Calculated properties

GGA-PBEsol run on GeSiSn (space group Imm2), (100) facet, slab thickness 6.2 Å, H-passivated finished: calculated min. direct gap = 1.173 eV
optB88-vdW run on As2Cu4Sr (space group R-3m), Se at the As position, on 1 of 8 sublattice sites (remark: doubtful: it includes the strain energy of another functional's geometry) finished: substitution energy = -0.17 eV
LAK run on GeS4Sn, neutral missing Sn atom in a sheet, 24-site supercell finished: CBM depth below vacuum = 4.49 eV
GGA-PBEsol run on Hf2Ti2NbN5 (space group Imm2), (010) surface, 6.6 Å film finished: average nearest-neighbour interatomic distance = 2.110 Å, vertical distance between the film's topmost and bottommost nuclei = 4.585 Å, closest atom–atom distance = 2.008 Å
GGA-PBE run on Fe3Ga, (110)-oriented film, roughly 8 Å in thickness, outermost Fe sites occupied by Ru finished: net magnetization = 0.89 μB/atom
r2SCAN+rVV10 run on TlSbO2 (space group P4mm), Ge substituting for Sb, under -2.25% of biaxial strain in the (001) plane (on the ordered crystal's own axes), 1 in 8 (remark: doubtful) finished: total spin magnetic moment of the cell = 0.415 μB, highest spin magnetic moment among all atomic sites = 0.099 μB
HSEsol run on MgFeF4 (space group Cmmm), (100) surface, 6.7 Å film finished: CBM depth below vacuum = 3.51 eV
HSE run on C2Na2Pd (space group P-3m1) finished: calculated largest energy gap near the Fermi level = 1.467 eV, calculated ε(lowest unoccupied) − ε(highest occupied) = 1.467 eV [expt.: smallest direct gap = 2.09 eV (powder, diffuse reflectance)]
MACE-MPA-0 (machine-learned potential) run on HfO6SnSr2 (space group Pmna) finished: frequency of the highest optical mode at Γ in the computed cell = 776.5 1/cm
GGA-PBEsol run on As3BIn2 (space group P3m1), (11-20) facet, 8.0 Å thick film finished: surface formation energy = 0.21 J/m²
LDA run on ZrP2 (space group Pnma), (010) surface, 5.2 Å film finished: workfunction = 4.41 eV
GGA-PBE run on AsCa2Mg4N3 (space group Cm) finished: mean atomic volume = 15.9 Å³ per atom
GGA-PBEsol run on fluorite-type PtAl2 (space group Fm-3m) finished: unit-cell edge length a = 5.904 Å, crystal density = 8.038 g/cm³, average nearest-neighbour interatomic distance = 2.557 Å, closest atom–atom distance = 2.557 Å [expt.: a = 5.91 Å (fluorite, 298 K), density = 7.963 g/cm³ (X-ray)]
GGA-PBE run on Al2As4In3Sb (space group Cm), Mg at the Al position (next to 4 As), on 1 of 6 sublattice sites finished: substitution energy = -0.11 eV
r²SCAN run on N8Si3Zr3 (space group R3), neutral missing N atom (next to 1 Si), 28-site supercell finished: largest displacement of a host atom = 0.503 Å
LDA run on Ag10PS8Sb (space group Cm) (remark: doubtful: it includes the strain energy of another functional's geometry) finished: mixing energy relative to Ag5SbS4 and Ag5PS4 in the Cmc21 structure = 2.582 meV atom⁻¹
BLYP run on Se2Zr (space group Pca21), neutral missing Zr atom, supercell size: 24 atoms, chemical potential limit: Se-rich (remark: doubtful: it includes the strain energy of another functional's geometry) finished: ΔEf = 1.78 eV
LDA run on chalcopyrite BCuS2, (110) facet, 5.3 Å thick film finished: CBM depth below vacuum = 4.56 eV
GGA-PBEsol run on Br2Ni (space group R-3m) finished: highest spin magnetic moment among all atomic sites = 1.383 μB [expt.: ordered moment = 2 μB (for Ni)]
GGA-PBE run on h-BN-type MgO, (0001) facet, 8.5 Å thick film finished: CBM depth below vacuum = 2.22 eV [expt.: MgO (Fm-3m): electron affinity = 1 eV]
vdW-DF-C09 run on Ge4SSeTe2 (space group Pm), neutral antisite Te on the Se sublattice, -1.5% biaxial strain in the (010) plane of the ordered structure, 32-atom supercell finished: calculated ε(lowest unoccupied) − ε(highest occupied) = 0.103 eV
PBE+D3 run on K3Cl2Br (space group Immm) (remark: doubtful: it includes the strain energy of another functional's geometry) finished: E_form = -2.06 eV/atom
r²SCAN run on MoTaW (space group Amm2), (010) facet, 6.8 Å thick film finished: surface formation energy = 3.23 J/m²
HSE06@PBE run on Cd8Zn4SeS7Te4 (space group P1) finished: calculated energy band gap = 1.57 eV
r²SCAN run on Cd2SSe2Zn (space group I-4m2), (100) facet, 8.4 Å thick film finished: E_vac − E_VBM = 5.99 eV
r2SCAN+D3(BJ) run on W2S3Te (space group Pmn21) finished: B0 = 55 GPa
PET-OMat-S (machine-learned potential) run on ZrCuSiAs (space group P4/nmm) finished: E_form = -0.61 eV/atom
rev-vdW-DF2 run on MoSTe3W (space group P3m1), Cl at the S position, on 1 of 4 sublattice sites finished: substitution energy = 1.21 eV
GGA-PBE run on GeHfO4 (space group P63mc), (10-10) surface, 5.2 Å film finished: surface formation energy = 1.13 J/m²
r²SCAN run on CN2Nb3 (space group Amm2), (010) facet, 18.3 Å thick film finished: workfunction = 4.29 eV
PET-OMAD-S+D3(BJ) (machine-learned potential) run on Cd3ZnSe4 (space group Cm) finished: VRH shear modulus G = 15.59 GPa, Young's modulus E in the Hill approximation = 42.91 GPa, isotropic Poisson ratio (VRH) = 0.376, aggregate compressional wave velocity VP = 3.683 km/s, vt (polycrystal) = 1.641 km/s, ΘD (elastic) = 186.7 K
GGA-PBEsol run on As2CaHf (space group R-3m), neutral missing Ca atom, -0.5% biaxial strain in the (0001) plane (cubic {111}), 28-atom supercell finished: mean density of states in a window of roughly ±0.4 eV centred on EF = 0.249 states/eV per atom